First-principles data

Formula  Space group  measured  Functional  K0 [GPa]
orthorhombic Ca2CuO3 (dicalcium cuprate)  Immm, no. 71  -  SCAN  127
Bi12SiO20  I23  bulk modulus = 63 GPa (powder, synchrotron X-ray diffraction under pressure)  DFT-HSE06  57
titanium tin carbide MAX phase  -  bulk modulus = 152 GPa (MAX phase)  optB88-vdW  138
BeTe  F-43m  bulk modulus = 66.8 GPa (zinc blende (B3), powder, 300 K)  r2SCAN0  62